DFT results

## In4GaAlN6 (Cm)
PET-MAD-S 1.6 (machine-learned potential) results
formation energy: -0.46 eV/atom

## MgScGaO4 (R3m), biaxially strained by +0.8% in the (0001) plane
DFT (LDA) results
calculated band gap: 3.09 eV

## LaYAl2O6 (R32)
DFT (LDA) results
volume: 10.2 Å³/atom

## GeSiO4 (Cmmm), uniaxially strained by +1% along [010]
DFT-HSE06 results
calculated smallest direct gap: 4.581 eV

## V2MnCoAs2 (R3m), biaxially strained by -3% in the (11-20) plane
HSEsol results
calculated smallest direct gap: 1.001 eV

## Fe3Co2Cu7 (P-4m2), using the Fe3Co2Ni7 cell parameters
RPBE results
density of states within about 0.4 eV of the Fermi level: 0.811 states/eV per atom
spin polarisation near the Fermi level: -63.40 %
largest spin moment on one atom: 2.668 μB

## WMoO6 (P4mm), biaxially strained by -0.8% in the (001) plane
DFT-PBEsol results
remark: doubtful
shortest distance from Mo to its first shell of neighbours: 1.714 Å

## VSnS3Se (P3m1)
PBE+D3(BJ) results
volume: 20.5 Å³/atom

## AgS3 (Im-3m)
DFT-PBEsol results
volume: 16.6 Å³/atom

## TiC (P63/mmc)
PET-OMAD-S (machine-learned potential) results
volume: 12.0 Å³/atom
lab value: TiC (Fm-3m): volume = 10.13 Å³/atom (diffraction)

## InGa3TeSe3 (P3m1), uniaxially strained by +2% along [11-20]
r2SCAN+D4 results
calculated smallest direct gap: 0.169 eV

## TiSiC2 (P3m1), P3m1 order with 12% unlike pairs
DFT-PBE results
energy relative to the P3m1 order with 25% unlike pairs: -27.86 meV/atom

## HfZrO4 (P-4m2), biaxially strained by -2% in the (001) plane
WC results
volume: 10.7 Å³/atom

## BiAlO3 (Pmm2)
WC results
calculated band gap: 0.00 eV

## HgTe (P3221), uniaxially strained by -1.5% along [1-100]
PET-OMAD-S+D3(BJ) (machine-learned potential) results
volume: 27.4 Å³/atom
lab value: unstrained HgTe (F-43m): volume = 33.70 Å³/atom (diffraction)

## PtNi3GeSi3 (Pm), (010)-plane biaxial strain: +2%, cell clamped out of plane
DFT-PBE results
calculated band gap: 0.00 eV

## Ni4AgCuSn2 (R-3m), biaxially strained by -1.5% in the (10-10) plane
DFT-PBE results
lattice constant a: 4.361 Å
lattice constant c: 20.89 Å
density: 9.514 g/cm³
mean distance to the nearest neighbour: 2.550 Å
shortest distance from Sn to its first shell of neighbours: 2.548 Å
longest distance from Sn to its first shell of neighbours: 3.172 Å

## HfTi4Al2N7 (R3m)
DFT-PBE results
density: 6.429 g/cm³
mean distance to the nearest neighbour: 2.102 Å
lattice constant a: 2.999 Å
lattice constant c: 51.94 Å
mean distance from the Al site to its 6 nearest neighbours: 2.079 Å

## B2 ScRu (Pm-3m), +1.5% uniaxial strain along [110]
DFT-PBEsol results
density of states within about 0.2 eV of the Fermi level: 0.909 states/eV per atom
mean Fermi velocity: 5.239 10⁵ m/s
energy relative to the unstrained cell: 1.580 meV/atom
uniaxial stress, positive in tension: 2.218 GPa

## GeBiTe2 (R-3m), P2/m site ordering, fraction of unlike pairs = 50%
PET-OMAD-S (machine-learned potential) results
volume: 28.7 Å³/atom

## Ba2HgMgO4 (P4/mmm)
PET-OMat-S (machine-learned potential) results
volume: 19.4 Å³/atom

## ZrS2 (P21/c), biaxially strained by -0.8% in the (010) plane
GFN1-xTB (tight binding) results
volume: 20.9 Å³/atom

## Ta3Ti2WN6 (P3), biaxially strained by +2.4% in the (0001) plane
rSCAN results
density of states within about 0.4 eV of the Fermi level: 0.141 states/eV per atom

## Ni2Pt (Immm)
DFT-PBEsol results
density of states within about 0.2 eV of the Fermi level: 1.497 states/eV per atom
mean Fermi velocity: 2.662 10⁵ m/s
spin polarisation near the Fermi level: -68.20 %
largest spin moment on one atom: 0.677 μB
Drude plasma energy (mean over directions): 6.287 eV
resistivity times mean free path, ρλ (mean over directions): 5.155 10⁻¹⁶ Ω m²

## In3PSb2 (P3m1)
DFT-HSE06 results
calculated band gap: 0.00 eV

## MgZnO2 (P-3m1), +2.4% uniaxial strain along [11-20]
r2SCAN+D3(BJ)-ATM results
hole mass (harmonic mean over directions): 1.289 m_e
energy relative to the unstrained cell: 4.350 meV/atom
uniaxial stress, positive in tension: 6.027 GPa

## VMoN2 (P-6m2)
PET-OMat-S (machine-learned potential) results
formation energy: -0.71 eV/atom

## W2MoCrN4 (P-3m1), uniaxially strained by +0.75% along [11-20]
DFT-PBEsol results
remark: doubtful
mean transverse strain: -0.168 %

## ReTcB4 (C2/m), biaxially strained by +1.5% in the (001) plane
DFT-PBEsol results
density of states within about 0.4 eV of the Fermi level: 0.226 states/eV per atom
energy relative to the unstrained cell: 10.01 meV/atom
mean in-plane stress, positive in tension: 11.83 GPa

## MnP-type FeP (Pnma)
AM05 results
density of states within about 0.2 eV of the Fermi level: 0.329 states/eV per atom
largest spin moment on one atom: 0.557 μB
lab value: ordered moment = 0.4 μB (for Fe, roughly, by neutron diffraction)

## NbSSe, 2D form
DFT-PBE results
mean distance to the nearest neighbour: 2.526 Å
height between the outermost atoms: 3.200 Å
lattice constant a: 3.435 Å
mean distance from the Nb site to its 6 nearest neighbours: 2.549 Å

## NbPtSe2Te2 (P2/m)
r2SCAN+rVV10 results
density of states within about 0.2 eV of the Fermi level: 0.657 states/eV per atom